We ran GFN1-xTB (tight binding) on Ga2AlP3 in P3m1 ((0001) biaxial strain, ε = +1.2%) and found that its volume is 23 Å³/atom.
When K2PdC2 in P-3m1 is calculated with vdW-DF-cx, the volume is 24 Å³/atom.
When Ti3W3C5 in Cm ((001) biaxial strain, ε = +2.4%) is calculated with PET-OMat-S (machine-learned potential), the volume is 11 Å³/atom.
We ran PBEsol on ordered Mg0.625Cd0.375Te in P222 and found that its volume is 34 Å³/atom.
When CsCeO2 in P4/mmm is calculated with LDA, the volume is 21 Å³/atom.
We ran PBE on Hf3Ni in P6_3/mmc (at p = 5 GPa) and found that its volume is 18 Å³/atom.
We ran Tersoff (force field) on wurtzite SiC ((10-10) biaxial strain, ε = +0.8%) and found that its volume is 10 Å³/atom. As measured, unstrained SiC (P63mc) has a volume of 10.34 Å³/atom (diffraction).
We ran PBEsol on LaRu3Si2 in P6/mmm and found that its volume is 16 Å³/atom. In the lab, LaRu3Si2 (P63/m) shows a volume of 16.55 Å³/atom (diffraction).
When HfSiO4 in F-43m is calculated with MACE-MPA-0+D3(BJ) (machine-learned potential), the volume is 23 Å³/atom. Measurements on HfSiO4 (I41/amd) find a volume of 10.73 Å³/atom (diffraction).
We ran PBE on In2Ni3Sn2 in C2/m and found that its volume is 19 Å³/atom.
When pyrochlore Y2Zr2O7 is calculated with PET-OMat-S+D3(BJ) (machine-learned potential), the volume is 13 Å³/atom.
When AgTe3 in Im-3m is calculated with PBE, the volume is 29 Å³/atom. When AgTe3 (R3m) is measured, the volume is 28.44 Å³/atom (diffraction).